[r²SCAN] C15 Cr2Nb in Fd-3m: unit-cell parameter a = 6.898 angstrom, calculated density = 7.970 g cm⁻³, mean nearest-neighbour distance = 2.579 angstrom, Nb–neighbour distance averaged over the 16 closest atoms = 2.891 angstrom; vs observed: a = 6.99 Å (MgCu2 type), density = 7.7 g/cm³ (C15, 298 K)
[GGA-PBEsol] IrPtCu in C2/m: calculated density = 18.23 g cm⁻³, mean nearest-neighbour distance = 2.634 angstrom, unit-cell parameter a = 11.78 angstrom, unit cell dimension b = 2.684 angstrom, cell parameter along the c axis = 5.315 angstrom, β (conventional cell) = 102.2 degrees
[optB86b-vdW] hexagonal tin ditelluride in P63mc (remark: doubtful: it includes the strain energy of another functional's geometry): formation energy from the elements = -0.13 eV atom⁻¹
[r²SCAN] tetragonal PdPtSi in P4/nmm: average volume per atom = 15.1 Å³ per atom
[GGA-PBEsol] tetragonal Ni2PdPtSi2 in P4mm, 1 + 1 superlattice: reflectance R at λ = 589 nm = 51.84 %, real part of the complex refractive index at 589 nm = 3.190, extinction coefficient k at 589 nm = 2.989, real part of the complex refractive index at 193 nm = 1.945, extinction coefficient k at 193 nm = 1.967
[GGA-PBEsol] tetragonal ordered ScIr2Sn0.5Ge0.5 in P4/mmm, 1 + 1 superlattice: average volume per atom = 15.6 Å³ per atom
[GGA-PBEsol] trigonal AgCdP2Sc in P3m1 (remark: doubtful: the gap is so narrow that the bands may be inverted): harmonic mean of the directional hole effective masses = 0.150 m0
[r²SCAN] A15 Nb3Rh: unit-cell parameter a = 5.148 angstrom, calculated density = 9.291 g cm⁻³, mean nearest-neighbour distance = 2.650 angstrom, Rh–neighbour distance averaged over the 12 closest atoms = 2.878 angstrom; vs observed: a = 5.132 Å
[RPA@PBEsol] orthorhombic Pd2V in Immm (remark: doubtful: it includes the strain energy of another functional's geometry): formation energy from the elements = -0.35 eV atom⁻¹
[DFT-LDA] WZ indium arsenide: Voigt–Reuss–Hill shear modulus = 27.60 GPa, Young's modulus (Voigt–Reuss–Hill average) = 71.93 GPa, C11 = 100.7 GPa, C12 = 46.01 GPa, C13 = 33.91 GPa, C33 = 118.3 GPa; vs observed: InAs (F-43m): shear modulus = 28 GPa, Young's modulus = 74 GPa
[HSE] hexagonal LuY in P-6m2, 1 + 1 superlattice: DOS within ~0.4 eV of EF = 1.380 states/eV per atom
[GGA-PBEsol] tetragonal FeHf4Ir2Mn in P4/mmm, 1 + 1 superlattice: DOS within ~0.4 eV of EF = 0.511 states/eV per atom, DOS spin polarization near EF = 21.89 %, highest spin magnetic moment among all atomic sites = 1.156 μB, magnetocrystalline anisotropy energy (positive for an easy axis) = 0.006 meV per atom, MAE per unit volume (positive for easy-axis anisotropy) = 0.057 MJ/m³, orbital moment m_orb of the most strongly magnetic element = 0.015 μB
[PET-OMat-S (machine-learned potential)] E-phase NiSiTi: formation energy from the elements = -0.82 eV atom⁻¹
[r²SCAN] trigonal Ir3Ni2Pt in P3m1: DOS within ~0.4 eV of EF = 1.092 states/eV per atom, DOS spin polarization near EF = -18.05 %, highest spin magnetic moment among all atomic sites = 0.985 μB
[DFT-LDA] C15 Mn2Zr: computed band-gap energy = 0.00 eV
[GGA-PBEsol] tetragonal ordered NdCd0.5Hg0.5 in P4/mmm, 1 + 1 superlattice: average volume per atom = 27.2 Å³ per atom